HSE06 hybrid DFT run on Th2ZrN3Br3 [Pmmn] finished: calculated min. direct gap = 1.56 eV, calculated energy gap including spin-orbit interaction = 1.26 eV
r2SCAN meta-GGA run on LaRhS3 [Cmcm] finished: calculated min. direct gap = 0.67 eV
r2SCAN meta-GGA run on orthorhombic SrNb2O6 [#26] finished: calculated min. direct gap = 2.49 eV; vs expt.: SrNb2O6 (P21/c): band gap = 4.18 eV (powder, UV-vis diffuse reflectance absorption edge)
HSE06+D3 run on orthorhombic ScHICl [#36] finished: calculated min. direct gap = 3.46 eV, calculated density = 4.49 g/cm3, E_hull (compound itself excluded from the hull) = 7 meV per atom
r²SCAN+rVV10 run on tetragonal Ba2H2Te [#139] finished: calculated min. direct gap = 2.05 eV
HSE06 hybrid DFT run on elpasolite Cs2LiYBr6 finished: calculated min. direct gap = 5.28 eV; vs expt.: band gap = 5.7 eV
r2SCAN meta-GGA run on orthorhombic LiBeB4N5 [#63] finished: calculated min. direct gap = 4.68 eV
HSE06 hybrid DFT run on hexagonal KNaLi12S7 [#174] finished: calculated min. direct gap = 4.70 eV